First-principles data

Calculations on trigonal magnesium silicon nitride in No. 156 with RPBE yield a formation energy from the elements of -0.76 eV/atom.

Calculations on orthorhombic Zr₂GeSiO₈ in No. 35 with optB86b-vdW yield a formation energy from the elements of -2.87 eV/atom.

Calculations on orthorhombic MoTi₂ZrSi₈ in No. 21 with PBE yield a formation energy from the elements of -0.52 eV/atom.

Calculations on monoclinic Zr₂WTa₄C₇ in No. 8 with r²SCAN+rVV10 (remark: doubtful: it includes the strain energy of another functional's geometry) yield a formation energy from the elements of -0.73 eV/atom.

With MACE-MPA-0 (machine-learned potential), we obtain for tetragonal AuAsZr₂O₆ in No. 123 a formation energy from the elements of -1.83 eV/atom.

With PBE, we obtain for NbPtSe4 in P2/m (remark: doubtful: it includes the strain energy of another functional's geometry) a formation energy from the elements of -0.45 eV/atom.

With PET-OMat-S (machine-learned potential), we obtain for rhombohedral NbHfSi₂ in No. 166 a formation energy from the elements of -0.40 eV/atom.

Calculations on tetragonal TiHfPb₂O₆ in No. 123 with PBEsol yield a formation energy from the elements of -2.44 eV/atom.

With LDA, we obtain for La3TiAl2O9 in P4/mmm (remark: doubtful: it includes the strain energy of another functional's geometry) a formation energy from the elements of -3.60 eV/atom.

With r²SCAN, we obtain for dyscrasite (Ag₃Sb) in No. 25 (remark: doubtful: it includes the strain energy of another functional's geometry) a formation energy from the elements of 0.12 eV/atom. Measurements on it find a formation enthalpy of 0.841 kJ/mol (298.15 K, solid-state galvanic cell).

Calculations on cubic Co₄MoAl in No. 216 with PBEsol yield a formation energy from the elements of -0.11 eV/atom.

With LDA, we obtain for O1-NiO2 in P-3m1 a formation energy from the elements of -0.98 eV/atom.

With PET-OMat-S (machine-learned potential), we obtain for orthorhombic Au₂FeMn in No. 47 (remark: doubtful: it relaxed to a cell whose proportions differ from the given one's by over 8%) a formation energy from the elements of 0.08 eV/atom.

Calculations on PtAuNi2Si4 in Pm with SevenNet-0 (machine-learned potential) yield a formation energy from the elements of -0.37 eV/atom.

Calculations on Al4NPSb2 in R3m with PBE yield a formation energy from the elements of -0.18 eV/atom.

With PBE, we obtain for Fe3PtCo in P4mm (remark: doubtful: it includes the strain energy of another functional's geometry) a formation energy from the elements of -0.08 eV/atom.